Computed values

formula	space group	system	method	remark	result	lab value
LaBr3 (lanthanum bromide)	-	(0001) film, approx. thickness 11 Å, I instead of the outermost Br	HSEsol	-	electron affinity 2.93 eV	-
CuAlCl4 (cuprous aluminum tetrachloride)	I-4, #82	Zn_Cu, dopant: Zn, 20%	TASK	-	net spin moment of the cell 0.998 μB; largest spin moment on one atom 0.489 μB	-
InSiTe3	-	sheet	DFT (r2SCAN)	-	electron affinity 4.39 eV	-
Re3Ti5	Pmm2, #25	-	DFT (r2SCAN)	-	density of states within about 0.4 eV of the Fermi level 1.120 states/eV per atom; shear modulus (Hill average) 81.78 GPa; Young's modulus (Hill average) 213.4 GPa; Poisson's ratio (Hill average) 0.305; longitudinal speed of sound in a polycrystal 5.254 km/s; transverse speed of sound in a polycrystal 2.785 km/s	-
CuZn3Mg2Sr2Si4	Cm, #8	-	DFT (PBEsol)	-	density of states within about 0.4 eV of the Fermi level 0.281 states/eV per atom; energy of mixing from SrMgZn2Si2 and SrMgCu2Si2 in the P-3m1 structure -0.006 meV/atom	-
KScSe2	R-3m	(11-20) surface, 9.9 Å film	HISS	-	electron affinity 2.41 eV	-
V3Ti5C2N2	Cm, #8	O_C (next to 3 Ti and 3 V), 1/4 substitution	r²SCAN+D3(BJ)	-	density of states within about 0.4 eV of the Fermi level 0.601 states/eV per atom	-
SrY2O4 (strontium yttrium oxide)	Cmcm, #63	Na_Sr, 1/4 substitution	MACE-MPA-0 (machine-learned potential)	-	substitution energy 3.01 eV	-
Y3AlSe2	-	(001) film, about 13 Å thick (on the ordered crystal's own axes), with Lu for the outermost Y	DFT (PBEsol)	-	work function 3.12 eV	-
InPd2Pu2 (101)	P4/mbm, #127	6.9 Å thick film	DFT (PBEsol)	not the ground state	mean distance to the nearest neighbour 2.783 Å; distance between the film's outermost nuclei 5.918 Å; shortest distance between two atoms 2.736 Å	-
RbBr2Cl	Cm	(010) surface, 10.2 Å film	DFT-LDA	doubtful: it includes the strain energy of another functional's geometry	surface energy 0.13 J/m²	-
Mo6Nb (10-11)	R-3m, #166	7.6 Å thick film	SCAN+rVV10	-	density of states within about 0.2 eV of the Fermi level 0.906 states/eV per atom	-
IrMgRbCl6	P312, #149	-	DFT-LDA	-	theoretical widest gap near the Fermi level 2.091 eV; theoretical gap between filled and empty levels 2.091 eV	-
ZrS2	R-3m	-	HSE06+D3	-	theoretical band gap 1.76 eV	ZrS2 (1T, P-3m1): band gap = 1.68 eV
AgTi2	I4/mmm, #139	As_Ti, 1/18 substitution	PET-OMat-S (machine-learned potential)	-	substitution energy -0.75 eV	-
CsTl4I5	Immm	(010) surface, 10.6 Å film	DFT (r2SCAN)	-	ionization potential 5.44 eV	-
In3Al2P5	Cm	Sn substituting for Al (site 1 of 2), 1 in 6	hybrid DFT (HSE06)	doubtful: the k-mesh, or the interpolation on it, may be too coarse	theoretical widest gap near the Fermi level 0.869 eV; net spin moment of the cell 1 μB; largest spin moment on one atom 0.160 μB	In3Al2P5 (alloy, P63mc): band gap = 2.23 eV (nanostructure, 300 K, photoluminescence)
Hg2Cu4Ge2Te7S	P1, #1	-	PET-OMAD-S+D3(BJ) (machine-learned potential)	-	volume 25.9 Å³ per atom	-
Sn3Si4Ge7	Imm2	Al substituting for Si (site 4 of 4), 1 in 8	hybrid DFT (HSE06)	-	theoretical widest gap near the Fermi level 0.486 eV; theoretical gap between filled and empty levels 0.000 eV	-
MnTe2S6	C2/m	-	rVV10	-	largest spin moment on one atom 2.755 μB	-
Ti2Si	P-62m	-	DFT (PBEsol)	-	density of states within about 0.2 eV of the Fermi level 0.583 states/eV per atom	-
calcium metagermanate perovskite (100)	Pnma, #62	5.3 Å thick film	vdW-DF3-opt2	-	ionization potential 5.47 eV	-
wolframite-type MgWO4	P2/c	Sb substituting for W, 1 in 4	TPSS	-	net spin moment of the cell 1 μB; largest spin moment on one atom 0.266 μB	-
PdV5 (010)	C2/m, #12	9.1 Å thick film	DFT (r2SCAN)	-	work function 3.73 eV	-